Computed values

PET-MAD-S 1.6 (machine-learned potential) predicts that Cd4MgS4Te in I-4m2 has a shear modulus (Hill average) of 16.58 GPa, a Young's modulus (Hill average) of 45.13 GPa, an elastic constant C11 of 82.85 GPa, an elastic constant C12 of 34.10 GPa, an elastic constant C13 of 48.29 GPa and an elastic constant C33 of 62.03 GPa.

rVV10 gives 2H-tungsten(IV) telluride (under biaxial strain of +1.6% in the (0001) plane) an energy relative to the unstrained cell of 5.758 meV/atom and a mean in-plane stress, positive in tension of 2.118 GPa.

DFT (r2SCAN) gives AlB3N3As in Pm, no. 6 a lowest optical phonon at the zone centre (negative if imaginary) of 120.1 cm⁻¹.

r²SCAN+D4 predicts that Cs3K2LiSb2 in R-3m, no. 166 has a formation energy of -0.58 eV/atom.

HISS+SOC gives Y3Cu2Ag in P4/mmm a calculated band gap of 0.00 eV.

DFT (r2SCAN) gives MgZn3Se3Te in Amm2, no. 38 (under biaxial strain of +1.5% in the (001) plane) an energy relative to the unstrained cell of 2.297 meV/atom and a mean in-plane stress, positive in tension of 0.964 GPa.

LAK gives CdHg3Te4 in I-42m, no. 121 (at 1 gigapascals) a volume of 36.8 Å³/atom.

hybrid DFT (HSE06) gives Zr4AgGa in I422 a density of states within about 0.4 eV of the Fermi level of 0.789 states/eV per atom.

DFT-PBEsol gives Cd3BeS3Te in P3m1 a bulk modulus of 56 GPa.

MS2 predicts that MgCu2GeTe4 in I-42m, no. 121 has a formation energy of -0.26 eV/atom.

DFT-PBEsol gives MgSc3Ag2 in P4/mmm, no. 123 a bulk modulus of 68 GPa.

hybrid DFT (HSE06) predicts that BiInO3 in Pna21 (+1.5% biaxial strain in the (010) plane) has a lattice constant a of 6.025 Å, a lattice constant b of 5.539 Å, a lattice constant c of 8.649 Å, a density of 8.556 g/cm³, a mean distance to the nearest neighbour of 2.143 Å and a shortest distance from Bi to its first shell of neighbours of 2.138 Å. When BiInO3 (Pna21) is measured, a = 5.955, b = 5.602, c = 8.386 Å (diffraction, on the paper's own axes).